Calculated properties

At the PBEsol level, ScCoNiGe₂ (No. 119) shows a magnetic moment of 0.17 μ_B/atom.
At the PET-OMAD-S (machine-learned potential) level, IrPt (I41/amd) shows a bulk elastic modulus of 296 GPa. In experiments on Ir0.5Pt0.5 (fcc solid solution, Fm-3m), the bulk modulus is 321 GPa (300 K, synchrotron XRD in diamond anvil cell).
According to PBEsol, InGa₂ (No. 139) (ε_[100] = +2%, uniaxial) (remark: doubtful: the k-mesh, or the interpolation on it, may be too coarse) has an electronic density of states near the Fermi level (within about 0.2 eV) of 0.382 states/eV per atom, a Fermi-surface average of v_F of 12.12 10⁵ m/s, a strain energy E_s of 1.381 meV atom⁻¹ and a uniaxial stress (tension positive) of 0.703 GPa.
According to OFR2, Ti₂Zr₂O (No. 123) has an atomic volume of 16.4 A^3/atom.
At the PBEsol level, ScAl₃N₄ (No. 38) (C2 atomic arrangement) shows a calculated energy gap of 2.80 eV.
At the r²SCAN level, Sc₆ZrTi (No. 25) shows an electronic density of states near the Fermi level (within about 0.2 eV) of 1.179 states/eV per atom and a spin polarization near the Fermi level of -35.34 %.
At the MACE-MPA-0 (machine-learned potential) level, Mg₂SiGeO₆ (No. 12) shows a lowest Γ-point phonon frequency excluding acoustic modes (imaginary reported as negative) of 146.9 1/cm.
At the revPBE0 level, Tl₂CdPbS₄ (No. 125) (remark: doubtful: it includes the strain energy of another functional's geometry) shows an energy relative to the I4̄2m ordering of 4.511 meV atom⁻¹.
According to r²SCAN, Sr₂PbH₈ (No. 12) has a calculated lowest direct bandgap of 1.867 eV.
According to DD-PBE0, Cs₂Li₄UO₆ (No. 164) has a calculated lowest direct bandgap of 5.375 eV.
According to PET-OMat-S (machine-learned potential), Ba5Zn6 (P-6m2) has a lowest Γ-point phonon frequency excluding acoustic modes (imaginary reported as negative) of -33.20 1/cm.
At the r²SCAN level, body-centered tetragonal NbO₂ (No. 88) (at 3 GPa) (remark: without LO-TO splitting) shows a highest optical phonon frequency at Γ of 789 1/cm.